DFT results

compound	symmetry	case	method	remark	result	experimental value
(110) cubic MoOS surface	F-43m, No. 216	slab thickness = 9.8 Å	RPBE	-	maximum spin magnetic moment on a single atom 1.391 μB	-
orthorhombic ZnHgSSe	Pmm2, No. 25	point defect Al_Hg, 1 of 8 replaced	PET-MAD-S 1.6 (machine-learned potential)	-	substitution energy E_sub -1.80 eV	-
(010) orthorhombic ordered Ni2Ge0.5Si0.5 surface	Pmn21, No. 31	slab thickness = 10.0 Å	BLYP	doubtful: it includes the strain energy of another functional's geometry	E_surf 1.12 J/m²	-
(001) rock-salt YBi surface	Fm-3m, No. 225	slab thickness = 9.4 Å	DFT-r2SCAN	-	D(E) averaged from about 0.2 eV below to about 0.2 eV above E_F 0.088 states/eV per atom	-
ilmenite-type MgGeO3	R-3	-	rigid-ion Morse (force field)	-	volume per atom 9.9 Å^3/atom	volume = 9.67 Å³/atom (diffraction)
CuAu-ordered Al0.5Ga0.5N	-	point defect Ge_N, 1 of 16 replaced	PW91	-	cell spin magnetic moment 1 μB; maximum spin magnetic moment on a single atom 0.149 μB	-
trigonal GaAl2N3	P3m1, No. 156	point defect B_Ga (site 2 of 2), 1 of 8 replaced	DFT-PBE	-	theoretical largest energy gap near the Fermi level 2.950 eV; theoretical gap between the highest occupied and lowest unoccupied levels 2.950 eV	GaAl2N3 (alloy, P63mc): band gap = 4.87 eV (film, optical transmittance and reflectance)
zinc-blende AlAs	F-43m	(110) surface, 18.2 Å film	HSE06@PBE	-	valence band maximum below the vacuum level 5.73 eV	AlAs (F-43m): ionisation energy = 6 eV
InAlN2	P3m1	(11-20) surface, 6.6 Å film	DFT-PBEsol	-	valence band maximum below the vacuum level 5.50 eV	-
W2MoC3	P-6m2	P substituting for C (next to 3 Mo and 3 W), 16.7% P	DFT-r2SCAN	-	D(E) averaged from about 0.4 eV below to about 0.4 eV above E_F 0.205 states/eV per atom	-
hexagonal MnNiP	P-62m, No. 189	-	DFT-PBE	-	D(E) averaged from about 0.4 eV below to about 0.4 eV above E_F 0.633 states/eV per atom; DOS spin polarization near E_F -48.27 %; maximum spin magnetic moment on a single atom 2.295 μB	-
orthorhombic Ta2NbC3	Immm, No. 71	-	DFT-PBEsol	-	length of lattice vector a 3.140 angstrom; lattice parameter b 4.445 angstrom; c-axis lattice parameter 9.429 angstrom; volumetric mass density 12.39 g/cc; mean nearest-neighbor separation 2.215 angstrom; shortest interatomic contact 2.212 angstrom	-
TiSi	P63/mmc	(10-10) surface, 11.8 Å film	DFT-PBEsol	-	E_surf 1.49 J/m²	-
InGa4Al3Sb8	Pm	-	r2SCAN+D3(BJ)	-	directionally averaged hole effective mass (harmonic mean) 0.114 m₀	-
trigonal ordered Mg0.5Zn0.5O	P3m1, No. 156	neutral point defect Mg_Zn, vs. pure elements, 36 atoms/cell	DFT-PBEsol	-	formation energy -2.40 eV	-
monoclinic Al3SbP2	Cc, No. 9	neutral point defect Sb_Al (site 1 of 3), vs. pure elements, 36 atoms/cell	DFT-PBE	-	formation energy 2.41 eV	-
CdO	F-43m	(110) surface, 7.2 Å film	DFT-PBEsol	-	E_surf 0.81 J/m²	CdO (Fm-3m): mean surface energy = 0.5 J/m² (rough surface enthalpy from heat of dissolution of powder, heat of solution calorimetry)
tetragonal CaAl2	I41/amd, No. 141	-	DFT-PBEsol	-	theoretical E_gap 0.00 eV	-
NiAs-type VP	P63/mmc	(10-10) surface, 10.7 Å film	PW91	-	workfunction 4.58 eV	-
(001) cubic ZrN surface	-	slab thickness = 11.5 Å	DFT-PBE	-	D(E) averaged from about 0.2 eV below to about 0.2 eV above E_F 0.351 states/eV per atom	-
(0001) rhombohedral In2O3 surface	-	slab thickness = 7.3 Å	PBE+D3(BJ)	-	EA 4.85 eV	In2O3 (Ia-3): electron affinity = 4.5 eV
SnSSe	P3m1	N substituting for S (site 2 of 3), 1 in 12	r2SCAN+D3(BJ)	-	substitution energy E_sub 3.15 eV	-
orthorhombic CuZnO2	Pmma, No. 51	-	DFT-PBEsol	-	length of lattice vector a 5.515 angstrom; lattice parameter b 5.516 angstrom; c-axis lattice parameter 3.571 angstrom; volumetric mass density 4.919 g/cc; mean nearest-neighbor separation 1.943 angstrom; shortest interatomic contact 1.936 angstrom	-
cubic CdNi2O4	Fd-3m, No. 227	-	SevenNet-0 (machine-learned potential)	-	volume per atom 11.6 Å^3/atom	-